First-principles data

In experiments on Hf2Pd (I4/mmm), the volume is 19.48 Å³/atom (diffraction). With optB88-vdW, we obtain for Hf₂Pd (I4/mmm) a volume of 19.5 Å³/atom.
Calculations on ordered Hf₀.₂₅Ti₀.₇₅O₂ (Immm) with HSE yield a calculated smallest direct gap of 3.671 eV.
With GGA-PBE, we obtain for LiMg (P6̄m2) (under biaxial strain of +1.5% in the (101̄0) plane) a lattice constant c of 5.142 Å, a density of 1.207 g/cm³, a mean distance to the nearest neighbour of 3.082 Å, a shortest distance from Li to its first shell of neighbours of 3.082 Å, a longest distance from Li to its first shell of neighbours of 3.179 Å and a strain normal to the (10-10) plane of -1.896 %.
Calculations on AuCuSn₈ (C222) (under biaxial strain of +0.5% in the (001) plane) with optB88-vdW yield a volume of 25.7 Å³/atom.
Calculations on an atomically thin sheet of ordered In₀.₅Ga₀.₅S₀.₂₅Se₀.₇₅ (isotropic in-plane strain of +1.5%) with GGA-PBE (remark: doubtful) yield a hole mass (harmonic mean over directions) of 2.542 m_e.
Calculations on ZrTaC2 (P2/m) with LAK (remark: doubtful: it includes the strain energy of another functional's geometry) yield a formation energy of -0.86 eV/atom.
In the lab, SbSI (Pnma) shows a = 8.52, b = 4.1, c = 10.13 Å (diffraction, on the paper's own axes). In the lab, unstrained SbSI (Pnma) shows a density of 5.33 g/cm³ (308 K, X-ray). Calculations on SbSI (Pnma) (ε_[001] = +0.75%, uniaxial) with PBE+D3(BJ) yield a lattice constant a of 8.422 Å, a lattice constant b of 4.050 Å, a lattice constant c of 10.18 Å, a density of 5.373 g/cm³, a mean distance to the nearest neighbour of 2.712 Å and a shortest distance from Sb to its first shell of neighbours of 2.508 Å.
With GGA-PBE, we obtain for Li2AuAgSn2 (P-6m2) (+2% biaxial strain in the (0001) plane) a calculated band gap of 0.00 eV.
With HSE06@PBE, we obtain for In2GaAl5N8 (P3m1) a calculated smallest direct gap of 2.013 eV.
Calculations on Rb₆ClBr₅ (C2/m) (+1% (100) biaxial strain, out-of-plane dimension fixed) with r²SCAN yield an electron effective mass of 0.34 m_e.
With GGA-PBE, we obtain for GaSb (Immm) a density of states within about 0.2 eV of the Fermi level of 0.407 states/eV per atom, a mean Fermi velocity of 12.10 10⁵ m/s and an energy relative to the zinc blende structure of 191.9 meV/atom.
Calculations on Ca₂Mn₂O₅ (Pbam) with HSE (remark: not the ground state) yield a largest spin moment on one atom of 3.202 μB.
Calculations on CdZn₂In₂O₆ (R3m) with GGA-PBE yield a calculated smallest direct gap of 0.435 eV.
With LDA, we obtain for ordered PtSSe₀.₅Te₀.₅ (Cm) (ε_[100] = -3%, uniaxial) a density of states within about 0.2 eV of the Fermi level of 0.232 states/eV per atom and an energy relative to the unstrained cell of 4.909 meV/atom.
Calculations on ordered Ge₀.₇₅Si₀.₂₅ (R3m) (under biaxial strain of +1.2% in the (112̄0) plane) with Tersoff (force field) yield a volume of 22.3 Å³/atom.
With GGA-PBE, we obtain for CdZn4Te5 (I-4m2) (-0.5% uniaxial strain along [001]) a calculated smallest direct gap of 1.275 eV.